How well do first-principles methods describe C6H9F6NdO9 (P-1)?

Volume: calculated: r2SCAN+rVV10 10.23 Å³/atom | lab: 11.08 Å³/atom (293 K, diffraction)